[r2SCAN+rVV10] 180° wall between polar domains on the (10-10) plane of wurtzite Al₀.₂₅₀Ga₀.₇₅₀N, IDB* (zigzag) domain wall, one random supercell of 216 sites, no configurational averaging: single-domain lattice constant a = 3.157 Å, single-domain lattice constant c = 5.130 Å
[DFT-PBEsol] wurtzite AlN co-doped with Ca (16.7% of cation sites) and Hf (16.7% of cation sites), (0001) film, +1% epitaxial strain, one Al₃₂Ca₈Hf₈N₄₈ SQS supercell (remark: not checked against measurements): a = 3.336 Å, cell parameter c = 5.077 Å
[DFT-PBEsol] rutile TiO₂ with 1 Ti replaced by Al and 1 interstitial hydrogen in a supercell of 8 formula units, lowest-energy configuration sampled, (110) thin film at +2% biaxial epitaxial strain, space group P1, axes referred to ideal rutile with a ≤ b (remark: not checked against measurements): lattice constant a = 4.557 Å, unit-cell edge length b = 4.652 Å, unit-cell edge length c = 2.994 Å, volume per formula unit = 31.73 Å3, greatest deviation of any interaxial angle from 90° = 1.0 °
[r2SCAN+rVV10] GaN in the flat-layer P6_3/mmc-type hexagonal structure (planarity imposed), 33.3% of cation sites occupied by Er, fully relaxed Ga₃₂Er₁₆N₄₈ supercell, one special quasi-random structure (remark: not checked against measurements): a = 3.525 Å, cell parameter c = 4.762 Å
[DFT-r2SCAN] AlN (wurtzite), Ga content 16.7% of cation sites, fully relaxed Al₄₀Ga₈N₄₈ supercell, one special quasi-random structure: a = 3.119 Å, cell parameter c = 5.019 Å
[r2SCAN+rVV10] wurtzite AlN with Zn on 8.33% of the cation sites and Si on 8.33% of the cation sites, (0001) film at -2% biaxial strain, one quasi-random Al40Zn4Si4N48 cell (remark: not checked against measurements): a = 3.039 Å, cell parameter c = 5.043 Å
[DFT-r2SCAN] L12 HfIr₃: lattice constant a = 3.942 Å; vs experimental value: a = 3.935 Å (diffraction)
[DFT-PBEsol] Al₀.₇₅Sc₀.₂₅N (wurtzite), B content 8.33% of cation sites, (0001) film, +3% epitaxial strain, one Al₃₂Sc₁₂B₄N₄₈ SQS supercell (remark: not checked against measurements): a = 3.307 Å, cell parameter c = 4.767 Å
[r2SCAN+rVV10] Zn/Ta co-doped rocksalt AlN with 33.3% Zn and 16.7% Ta on the cation sites, fully relaxed Al₂₄Zn₁₆Ta₈N₄₈ supercell, one special quasi-random structure (remark: not checked against measurements): a = 4.218 Å
[DFT-r2SCAN] Al₀.₆₇Sc₀.₃₃N in the flat-layer P6_3/mmc-type hexagonal structure (planarity imposed), 16.7% of cation sites occupied by La, 0% biaxial strain relative to the wurtzite phase's (0001) plane, one Al₂₄Sc₁₆La₈N₄₈ SQS cell (remark: not checked against measurements): a = 3.423 Å, cell parameter c = 4.918 Å
[DFT-r2SCAN] cubic zinc-blende GaN with Zr substituted on 18.8% of the cation sites and 6.25% of the cation sites left vacant for charge compensation, fully relaxed Ga₃₆Zr₉N₄₈ supercell, one special quasi-random structure (remark: not checked against measurements): a = 4.571 Å
[DFT (LDA)] a (111) superlattice of rock-salt MgO and CaO, 1 and 1 cation planes in turn, stress-free, space group R-3m, pseudocubic axes a ≤ b ≤ c (remark: not checked against measurements): lattice constant a = 4.446 Å, unit-cell edge length b = 4.446 Å, unit-cell edge length c = 4.446 Å, volume per formula unit = 21.97 Å3, greatest deviation of any interaxial angle from 90° = 0.1 °
[r2SCAN+rVV10] rutile TiO2 with 2 Ga for Ti and 1 O vacancy in 8 formula units, lowest arrangement found, (110) film at +2% biaxial strain, space group P1, the ideal rutile cell's axes a ≤ b (remark: not checked against measurements; for one orientation of the dopants): lattice constant a = 4.589 Å, unit-cell edge length b = 4.602 Å, unit-cell edge length c = 3.034 Å, volume per formula unit = 32.03 Å3, greatest deviation of any interaxial angle from 90° = 0.2 °
[DFT-PBEsol] wurtzite ZnO with Ti on 4.17% of the cation sites and compensating vacancies on 4.17% of the cation sites, stress-free, one quasi-random Zn44Ti2O48 cell (remark: not checked against measurements): a = 3.235 Å, cell parameter c = 5.206 Å
[DFT-PBEsol] ZrO₂ in P4₂/nmc, #137, tetragonal structure: lattice constant a = 3.585 Å, cell parameter along the c axis = 5.179 Å; vs experimental value: a = 5.09, c = 5.18 Å (tetragonal)
[DFT-r2SCAN] cubic zinc-blende AlN with Hf substituted on 6.25% of the cation sites and 2.08% of the cation sites left vacant for charge compensation, fully relaxed Al₄₄Hf₃N₄₈ supercell, one special quasi-random structure (remark: not checked against measurements): a = 4.410 Å
[DFT (LDA)] GaN in the flat-layer P6_3/mmc-type hexagonal structure (planarity imposed), 8.33% of cation sites occupied by La, 0% biaxial strain relative to the wurtzite phase's (0001) plane, one Ga₄₄La₄N₄₈ SQS cell (remark: not checked against measurements): a = 3.222 Å, cell parameter c = 5.265 Å
[DFT-HSE06] polar orthorhombic (Pca21) ZrO₂ with Lu on 6.25% of the cation sites and Ta on 6.25% of the cation sites, fully relaxed Zr₂₈Lu₂Ta₂O₆₄ supercell, one special quasi-random structure (remark: not checked against measurements): a = 5.269 Å, cell parameter b = 5.059 Å, cell parameter c = 5.086 Å
[DFT-r2SCAN] CrGa₄ in Im-3m, #229: lattice constant a = 5.600 Å; vs experimental value: a = 5.64 Å (PtHg4 type)
[DFT-r2SCAN] polar orthorhombic (Pca21) Hf0.5Zr0.5O2 with Al on 3.12% of the cation sites and Ta on 3.12% of the cation sites, stress-free, one quasi-random Hf15Zr15AlTaO64 cell (remark: not checked against measurements): a = 5.268 Å, cell parameter b = 5.032 Å, cell parameter c = 5.066 Å
[DFT (LDA)] AlN in the flat-layer P6_3/mmc-type hexagonal structure (planarity imposed), 33.3% of cation sites occupied by Sc, +3% biaxial strain relative to the wurtzite phase's (0001) plane, one Al₃₂Sc₁₆N₄₈ SQS cell (remark: not checked against measurements): a = 3.343 Å, cell parameter c = 4.293 Å
[DFT-PBEsol] perovskite SrTiO3, (111) film clamped to the lattice of LaNiO3, space group C2/m, pseudocubic axes a ≤ b ≤ c (remark: not checked against measurements): lattice constant a = 3.839 Å, unit-cell edge length b = 3.855 Å, unit-cell edge length c = 3.855 Å, volume per formula unit = 56.99 Å3, mean bridging-anion bond angle between neighbouring octahedra = 169.2 °, greatest deviation of any interaxial angle from 90° = 1.8 °
[DFT (LDA)] GaN (wurtzite), Gd content 16.7% of cation sites, (0001) film, -2% epitaxial strain, one Ga₄₀Gd₈N₄₈ SQS supercell (remark: not checked against measurements): a = 3.197 Å, cell parameter c = 5.307 Å
[r2SCAN+rVV10] sphalerite-structure AlN:(Ca,Zr) with 16.7 at.% Ca and 16.7 at.% Zr relative to all cations, fully relaxed Al₃₂Ca₈Zr₈N₄₈ supercell, one special quasi-random structure (remark: not checked against measurements): a = 4.605 Å